Calculated properties

## B2 RhAl
r2SCAN results
D(E) averaged from about 0.2 eV below to about 0.2 eV above E_F: 0.242 states/eV per atom
⟨v_F⟩: 6.126 10⁵ m/s
temperature of fusion (T_fus): 2688 K
measured: melting point = 2333 K (phase-diagram study by thermal analysis)

## MgScYO4 [Aem2, orthorhombic], at 3 GPa
PBE results
CBM effective mass: 1.13 m_0

## TaNb4N5 [P-6m2]
PET-OMat-S (machine-learned potential) results
atomic volume: 11.1 Å³ per atom

## K3Cl2I [P-6m2]
HSEsol results
computed smallest direct gap: 4.470 eV